Simulation summary

At the r²SCAN+rVV10 level, a neutral W-on-Ni antisite in WNi2 (P6/mmm) (36-atom cell) (remark: doubtful) shows a density of states within about 0.4 eV of the Fermi level of 0.769 states/eV per atom. At the r2SCAN meta-GGA level, tetragonal C2 N1 Nb1 Ti2 (I4mm, tetragonal) shows a lattice constant a of 3.081 Å and a lattice constant c of 13.08 Å. At the GAM level, the (11-20) rhombohedral Cd2 S3 Te1 Zn2 surface (R3m, rhombohedral) (6.1 Å thick layer) shows an electron affinity of 3.7 eV. At the r²SCAN+SOC level, the (110) tetragonal Mo1 Nb1 Ta1 W1 surface (P4mm, tetragonal) (9.0 Å thick layer) (remark: doubtful: it includes the strain energy of another functional's geometry) shows a surface energy of 2.9 J/m². According to r2SCAN meta-GGA, In_Ir (8-fold site) in tetragonal Al2 Fe1 Ir2 Pd1 Ti2 (P-4m2, tetragonal) (on 1 of 8 sublattice sites) has a density of states within about 0.4 eV of the Fermi level of 0.473 states/eV per atom, a spin polarisation near the Fermi level of 15.15 %, a net spin moment of the cell of 4.044 μB and a largest spin moment on one atom of 1.922 μB. According to PET-MAD-S 1.6 (machine-learned potential), CsIF6 (R-3) has an elastic constant C44 of 4.68 GPa, a Poisson's ratio (Hill average) of 0.242, a longitudinal speed of sound in a polycrystal of 2.475 km/s, a transverse speed of sound in a polycrystal of 1.445 km/s and an elastic Debye temperature of 179.5 K. According to DFT-LDA, tetragonal Al8 Au1 (I4/mmm, tetragonal) has a density of states within about 0.2 eV of the Fermi level of 0.337 states/eV per atom. At the DFT-LDA level, the (010) monoclinic Mo1 N3 Y1 surface (P21/m, monoclinic) (3.6 Å thick layer) (remark: doubtful: it includes the strain energy of another functional's geometry) shows a surface energy of 1.3 J/m². As measured, CrSiTe3 (R-3) has an ordered moment of 2.86 μB (layered rhombohedral, single crystal, for Cr, 2 K, dc magnetization). At the rev-vdW-DF2 level, CrSiTe3 (R-3) shows a largest spin moment on one atom of 3.021 μB. At the HISS+SOC level, the (100) orthorhombic La2 Se5 Sn1 surface (Pbam, orthorhombic) (8.1 Å thick layer) (remark: doubtful: this k-mesh is coarse for a metal) shows an ionization potential of 6.5 eV. At the HSEsol level, the (11-20) surface of Hf2NiCu3Ga2 (P3m1) (6.2 Å film) shows a work function of 4.8 eV. According to DFT (PBEsol), orthorhombic Au2 Ca1 In3 Y2 Zn1 (Imm2, orthorhombic) has an energy of formation of -0.7 eV per atom.